DFT results

calcite CaCO3 (R-3c, rhombohedral) was studied in DFT (r2SCAN), where its elastic constant C33 equals 89.5 GPa, its elastic constant C44 equals 35.9 GPa and its elastic constant C66 equals 46.8 GPa. When it is measured, the C33 is 85.68 GPa (calcite, single crystal, 298 K), the C44 is 34.1 GPa (Brillouin spectroscopy) and the C66 is 43.3 GPa (calcite, single crystal).

Within B3LYP, tetragonal TbB4 (P4/mbm, tetragonal) is found to have an elastic constant C33 of 437 GPa, an elastic constant C44 of 106 GPa and an elastic constant C66 of 136 GPa.

C14 TiCr2 (P63/mmc, hexagonal) was studied in optB86b-vdW, where its elastic constant C33 equals 301 GPa, its elastic constant C44 equals 55.6 GPa and its elastic constant C66 equals 87.8 GPa.

Within BLYP, tetragonal TmPO4 (I41/amd, tetragonal) is found to have an elastic constant C33 of 354 GPa, an elastic constant C44 of 75.0 GPa and an elastic constant C66 of 23.7 GPa. As measured, TmPO4 (I41/amd) has a C44 of 67 GPa (zircon, earlier measurement) and a C66 of 16 GPa (zircon, earlier measurement).

cubic perovskite BaZrO3 was studied in DFT (PBEsol), where its elastic constant C33 equals 324 GPa, its elastic constant C44 equals 85.5 GPa and its elastic constant C66 equals 85.5 GPa.

Within PBE+D3, Na (Im-3m) is found to have an elastic constant C33 of 10.2 GPa, an elastic constant C44 of 7.2 GPa and an elastic constant C66 of 7.2 GPa. Experiment gives it a C44 of 4.34 GPa (bcc, single crystal, 299 K, adiabatic).

rocksalt MgS (Fm-3m, cubic) was studied in DFT (PBE), where its elastic constant C33 equals 139 GPa, its elastic constant C44 equals 54.0 GPa and its elastic constant C66 equals 54.0 GPa.

tetragonal WSi2 (I4/mmm) was studied in revPBE+D3, where its elastic constant C33 equals 608 GPa, its elastic constant C44 equals 230 GPa and its elastic constant C66 equals 238 GPa. In the lab, WSi2 (I4/mmm) shows a C33 of 552.3 GPa, a C44 of 211.6 GPa and a C66 of 217.5 GPa.

rhombohedral CuSiO3·H2O (R-3, rhombohedral) was studied in rVV10, where its elastic constant C33 equals 157 GPa, its elastic constant C44 equals 38.5 GPa and its elastic constant C66 equals 38.0 GPa.

orthorhombic CeRhAs (Pnma, orthorhombic) was studied in DFT (PBE), where its elastic constant C33 equals 199 GPa, its elastic constant C44 equals 29.5 GPa and its elastic constant C66 equals 36.5 GPa.

Within revTPSS, α-B6O is found to have an elastic constant C33 of 467 GPa, an elastic constant C44 of 177 GPa and an elastic constant C66 of 230 GPa.

euclase (BeAlSiO4(OH)) was studied in SCAN, where its elastic constant C33 equals 329 GPa, its elastic constant C44 equals 110 GPa and its elastic constant C66 equals 82.6 GPa.